DFT results

[GGA-PBE] rhombohedral Li8PbO6 (space group R-3): volume per atom = 10 Å3/atom; vs experiment: volume = 9.24 Å³/atom (diffraction)
[HSE] trigonal NaRuIrO6 (space group P312): volume per atom = 13 Å3/atom
[GGA-PBE] cubic RbLiZrF6 (space group F-43m): volume per atom = 16 Å3/atom
[GGA-PBE] tetragonal KCu2VS4 (space group P-42m): volume per atom = 27 Å3/atom
[r2SCAN+U] triclinic Fe5Te2O12 (space group P-1): volume per atom = 11 Å3/atom
[GGA-PBE] tetragonal WSi2 (space group I4/mmm): volume per atom = 14 Å3/atom; vs experiment: volume = 13.48 Å³/atom (diffraction)
[GGA-PBEsol] tetragonal ZrFe4P2 (space group P42/mnm): volume per atom = 12 Å3/atom
[r2SCAN+U] tetragonal Ge2V3O10 (space group P42/mnm): volume per atom = 10 Å3/atom
[r²SCAN] orthorhombic VOCl (space group Pmmn): volume per atom = 17 Å3/atom; vs experiment: volume = 16.44 Å³/atom (diffraction)
[HSEsol] triclinic Ba3Ge7S17 (space group P1): volume per atom = 25 Å3/atom
[r2SCAN+rVV10] monoclinic Li4CrReO6 (space group C2): volume per atom = 9 Å3/atom
[GGA-PBE] tetragonal Ba2PdO2I2 (space group I4/mmm): volume per atom = 29 Å3/atom